Calculated properties

In the lab, MgS (Fm-3m) shows a volume of 17.61 Å³/atom (diffraction). At the PBEsol level, wurtzite MgS shows a volume of 23.1 Å³/atom.